Simulation summary

With GGA-PBE, we obtain for hcp Ru (P63/mmc) a volume of 13.7 A^3/atom. Experiment gives Ru (P63/mmc) a volume of 13.55 Å³/atom (diffraction). With r²SCAN, we obtain for IrMnCoSi (F-43m) a volume of 12.4 A^3/atom. Calculations on PFeNi$_{2}$O$_{6}$ (R3, #146) with GGA-PBE yield a volume of 9.1 A^3/atom. Calculations on Hg$_{2}$CdTe$_{3}$ (C2, #5) (+2.4% isotropic strain within the (001) plane) with DFT-LDA yield a volume of 29.9 A^3/atom. Calculations on WMoTe4 (P-3m1) with optB86b-vdW yield a volume of 25.4 A^3/atom. With DFT-LDA, we obtain for ZnPbS$_{2}$ (P4mm, #99) a volume of 21.2 A^3/atom. With GGA-PBE, we obtain for Pb$_{6}$S$_{3}$SeTe$_{2}$ (C2/m, #12) (+1% isotropic strain within the (100) plane) a volume of 30.6 A^3/atom. With r²SCAN, we obtain for WSiC$_{2}$ (P3m1, #156) a volume of 11.5 A^3/atom. Calculations on Zn$_{2}$TeS (P$\bar{4}$m2, #115) with GGA-PBEsol yield a volume of 23.3 A^3/atom. Calculations on 2H-ScCuO2 (P63/mmc) (+1.2% biaxial strain in the (10-10) plane) with PET-OMat-S+D3(BJ) (machine-learned potential) yield a volume of 12.9 A^3/atom. When unstrained ScCuO2 (P63/mmc) is measured, the volume is 12.79 Å³/atom (250 K, diffraction). Calculations on Te (C2/m) with WC (remark: doubtful: it relaxed to a cell whose proportions differ from the given one's by over 8%) yield a volume of 31.8 A^3/atom. Experiment gives Te (P3121) a volume of 33.94 Å³/atom (diffraction). Calculations on rock-salt LuN with GGA-PBE yield a volume of 13.5 A^3/atom. In the lab, LuN (Fm-3m) shows a volume of 13.53 Å³/atom (diffraction). Calculations on GaAl$_{2}$N$_{3}$ (Cm, #8) (+3.6% isotropic strain within the (001) plane) with GGA-PBE yield a volume of 11.5 A^3/atom. Calculations on YScInN3 (Imm2) with GGA-PBE yield a volume of 13.2 A^3/atom. Calculations on murdochite-type Ni$_{6}$MnO$_{8}$ (uniaxial strain ε = -1.5% along [110]) with GGA-PBE (remark: not the ground state) yield a volume of 9.8 A^3/atom. In the lab, unstrained Ni6MnO8 (Fm-3m) shows a volume of 9.60 Å³/atom (diffraction). With SevenNet-l3i5 (machine-learned potential), we obtain for cubic KBH$_{4}$ (F$\bar{4}$3m, #216) (uniaxial strain ε = -2% along [110]) a volume of 12.4 A^3/atom. Experiment gives unstrained KBH4 (P42/nmc) a volume of 12.01 Å³/atom (diffraction). Calculations on SnGe7S8 (Cm) with rVV10 yield a volume of 22.7 A^3/atom. With GGA-PBEsol, we obtain for HfZrSe$_{4}$ (P$\bar{4}$m2, #115) a volume of 23.3 A^3/atom. Calculations on CuSbPI (P3m1) with MACE-MPA-0+D3(BJ) (machine-learned potential) yield a volume of 23.2 A^3/atom. Calculations on InGaAs$_{2}$ (Cm, #8) with r²SCAN yield a volume of 25.6 A^3/atom. Calculations on B1 BaS (uniaxial strain ε = -1% along [110]) with PET-OMAD-S (machine-learned potential) yield a volume of 31.8 A^3/atom. When unstrained BaS (Fm-3m) is measured, the volume is 32.58 Å³/atom (diffraction). Calculations on K$_{2}$SeBr$_{6}$ (Fm$\bar{3}$m, #225) with r²SCAN yield a volume of 32.1 A^3/atom. As measured, it has a volume of 30.91 Å³/atom (diffraction). With GGA-PBEsol, we obtain for IrCo$_{2}$Pt (I$\bar{4}$m2, #119) a volume of 12.5 A^3/atom. With r²SCAN, we obtain for CsCl-type RhAl (at 15 GPa) a volume of 12.4 A^3/atom. With PBE+D3(BJ), we obtain for WMoS$_{4}$ (R3m, #160) (+2% isotropic strain within the (0001) plane) a volume of 17.8 A^3/atom. Calculations on 4H-Ge (P6$_{3}$/mmc, #194) (+2.25% isotropic strain within the (0001) plane) with GFN1-xTB (tight binding) yield a volume of 25.1 A^3/atom. As measured, unstrained Ge (Fd-3m) has a volume of 22.63 Å³/atom (298 K, diffraction). Calculations on CuAu-ordered AlGaN2 (P-4m2) with GGA-PBE yield a volume of 11.2 A^3/atom. With EAM (force field), we obtain for Cu$_{3}$Al$_{5}$ (Pmm2, #25) (uniaxial strain ε = -0.75% along [001]) a volume of 13.4 A^3/atom. With GGA-PBEsol, we obtain for TaNbP2 (P3m1) a volume of 15.7 A^3/atom. Calculations on TaMoS$_{4}$ (Pm, #6) with optB88-vdW yield a volume of 19.0 A^3/atom. Calculations on InGaP$_{2}$ (P3m1, #156) with MACE-MPA-0 (machine-learned potential) yield a volume of 23.8 A^3/atom. With GGA-PBE, we obtain for Hf$_{6}$CoBi$_{2}$ (P$\bar{6}$2m, #189) (-1.5% isotropic strain within the (0001) plane) a volume of 21.3 A^3/atom.